With PBEsol, we obtain for Ba substituting for La in LaRu3Si2 (space group P6/mmm) (1 in 6) a unit cell dimension a of 5.913 angstrom, a lattice parameter c of 3.274 angstrom, a ⟨d⟩ from the doped site to its 20 NNs of 3.416 angstrom and a ΔV/V (per-atom volumes) of 1.155 %.
Calculations on a neutral Nb vacancy in NbWS3Se (space group P3m1) (24-atom cell, from the pure elements) with optB88-vdW (remark: doubtful: it includes the strain energy of another functional's geometry) yield a formation energy E_f of 5.39 eV.
Calculations on a sheet of NbMoS4 (space group Cm) (1 layer) with PBE+D3(BJ) yield a cleavage energy of 0.59 J/m2.
Calculations on monoclinic Ge₂SSe (space group P2₁/m, no. 11) with optB86b-vdW yield a conduction-band effective mass of 0.23 m_e.
When Ti (phase not stated) is measured, the mean surface energy is 1.69 J/m² (at the melting point). With PBEsol, we obtain for fcc titanium(001) (6.1 Å slab) a γ_surf of 1.81 J/m2.
In the lab, MgSiO3 (Pbca) shows a volume of 10.43 Å³/atom (diffraction). Calculations on monoclinic magnesium metasilicate (space group C2/m, no. 12) with PBEsol yield a volume of 10.0 Å³ per atom.
With PBE, we obtain for rhombohedral Ga₃InCd₂O₈ (space group R3̄m, no. 166) a unit cell dimension a of 6.208 angstrom and a lattice parameter c of 15.71 angstrom.
Calculations on the (10-10) surface of Ti3Nb3Bi2 (space group R32) (4.3 Å film) with PBEsol yield a mean nearest-neighbor separation of 2.640 angstrom, a slab thickness between the outermost nuclei of 3.196 angstrom and a minimum atomic pair distance r_min of 2.469 angstrom.
With PBE, we obtain for monoclinic Au₄N₃Br₃ (space group C2, no. 5) a mass density of 8.312 g cm⁻³, a mean nearest-neighbor separation of 2.186 angstrom, a unit cell dimension a of 11.66 angstrom, a b of 5.530 angstrom, a lattice parameter c of 8.212 angstrom and a conventional-cell β of 126.2 deg.
With PET-OMat-S (machine-learned potential), we obtain for cubic cesium hexaiodostannate(111) (space group Fm3̄m, no. 225) (7.0 Å slab) a γ_surf of 0.03 J/m2.
With EAM (force field), we obtain for monoclinic Mo₅W₂ (space group C2/m, no. 12) a B0 of 293 GPa.
Calculations on the (11-20) surface of Mg2Cd2Se3Te (space group P3m1) (6.6 Å film) with PET-MAD-S 1.6 (machine-learned potential) yield a γ_surf of 0.38 J/m2.
With PBEsol, we obtain for Zr substituting for Sc (site 3 of 3) in Sc3Zn2InO8 (space group Cm) (1 in 6) a ΔE_sub of 1.45 eV.
Calculations on the (010) surface of Ga2AlPAs2 (space group Cm) (4.0 Å film) with PBEsol+D3(BJ) (remark: doubtful: it includes the strain energy of another functional's geometry) yield a γ_surf of 0.88 J/m2.
Experimentally, CuInSe2 (I-42d) has an ionisation energy of 5.65 eV (single crystal, (011) face, photoelectron spectroscopy). Calculations on chalcopyrite copper indium diselenide(110) (8.2 Å slab) with WC yield an ionization potential (IP) of 4.88 eV.
With PBE, we obtain for the (11-20) surface of CuPt-ordered InAlP2 (space group R3m) (6.0 Å film) (remark: doubtful: it includes the strain energy of another functional's geometry) a γ_surf of 0.75 J/m2.
With LDA, we obtain for a neutral Zn vacancy (site 1 of 2) in MgCdZn4O6 (space group R3) (24-atom cell) a mean radial displacement of the defect's first coordination shell (positive outward) of 0.337 angstrom and a maximum change in position of a host atom of 0.424 angstrom.
Calculations on rhombohedral Sn₂GeSi(112̄0) (space group R3m, no. 160) (H-passivated thin film, t = 4.3 Å) with HSE06 yield an E_vac − E_CBM of 2.90 eV.
Calculations on zirconium incorporated on the titanium sublattice (site 3 of 3) in orthorhombic CuTi (space group Amm2, no. 38) (Zr doping level: 16.7%) with PBE yield an electronic density of states near the Fermi level (within about 0.4 eV) of 0.996 states/eV per atom.
Calculations on trigonal CuAuSb₂ (space group P3̄m1, no. 164) with PBE yield an electronic density of states near the Fermi level (within about 0.2 eV) of 0.421 states/eV per atom, a mean magnitude of the group velocity on the Fermi surface of 8.099 10⁵ m/s, a GH of 19.98 GPa, a Young's modulus (Voigt–Reuss–Hill average) of 55.32 GPa, an elastic stiffness coefficient c11 of 104.1 GPa and an elastic stiffness coefficient c12 of 75.35 GPa.
As measured, HfO2 (phase not stated) has a formation enthalpy of -1113 kJ/mol (298 K). With SevenNet-l3i5+D3(BJ) (machine-learned potential), we obtain for HfO2 (space group P-3m1) a heat of formation of -3.35 eV/atom.
Calculations on tetragonal MoW₂Ta₂ (space group I4mm, no. 107) with PET-MAD-S 1.6 (machine-learned potential) yield an elastic stiffness coefficient c44 of 79.93 GPa, a polycrystalline Poisson's ratio ν (Hill average) of 0.318, a polycrystalline P-wave velocity of 4.201 km/s, a transverse sound velocity vt of the polycrystalline aggregate of 2.171 km/s and a Debye temperature derived from elastic moduli of 283.4 K.
Calculations on tetragonal NbZrCN(110) (space group P4/mmm, no. 123) (9.1 Å slab) with PET-OMat-S (machine-learned potential) yield a γ_surf of 1.06 J/m2.
With r²SCAN, we obtain for rhombohedral GeIn₂Te₄ (space group R3̄m, no. 166) an electronic density of states near the Fermi level (within about 0.2 eV) of 0.185 states/eV per atom.